Calculated properties

Within DFT-LDA, ordered Si₀.₅Ge₀.₅ (Pnnm, orthorhombic) is found to have a mean atomic volume of 20.7 Å³ per atom.

Within r2SCAN meta-GGA, PdPt₂As₂ (R3̄m, rhombohedral) is found to have a mean atomic volume of 17.4 Å³ per atom.

spinel MgIn2O4 (Fd-3m) was studied in DFT-LDA, where its mean atomic volume equals 12.7 Å³ per atom.

L12 Fe₃Ge (+0.8% biaxial strain in the (001) plane) was studied in HSE06 hybrid DFT, where its mean atomic volume equals 12.9 Å³ per atom. As measured, unstrained Fe3Ge (P63/mmc) has a volume of 12.21 Å³/atom (diffraction).